As measured, KCoF3 (P4/mmm) has an ordered moment of 3.33 μB (powder, for Co, neutron diffraction). GGA-PBEsol predicts that KCoF3 (space group P4/mmm) has a density of states within about 0.4 eV of the Fermi level of 0.691 states/eV per atom and a largest spin moment on one atom of 2.633 μB.
r²SCAN gives Ni2InSb (space group P2_1, No. 4) a density of states within about 0.2 eV of the Fermi level of 0.462 states/eV per atom.
GGA-PBE gives Ce2S2Te (space group P-3m1) a density of 5.450 g/cm³, a mean distance to the nearest neighbour of 2.901 Å, a lattice constant a of 4.647 Å, a lattice constant c of 7.690 Å and a mean distance from the Ce site to its 4 nearest neighbours of 2.801 Å.
GGA-PBEsol predicts that Na4Cr4PAs3 (space group Pmm2, No. 25) has a density of states within about 0.4 eV of the Fermi level of 0.514 states/eV per atom, a spin polarisation near the Fermi level of -12.33 % and a largest spin moment on one atom of 2.057 μB.
Stillinger-Weber (force field) gives HgZnS2 (space group R3m, No. 160) a volume of 22.3 Å³/atom.
GGA-PBEsol predicts that a nanosheet of BiSbSe2Te (+1.5% biaxial strain in its plane) has a calculated band gap of 0.73 eV.
revPBE predicts that ScGa2AlO6 (space group R3) has a hole mass (harmonic mean over directions) of 2.140 m_e.
vdW-DF-C09 gives Fe4PtNi3 (space group C2/m) (remark: doubtful: it includes the strain energy of another functional's geometry) a formation energy of -0.09 eV/atom.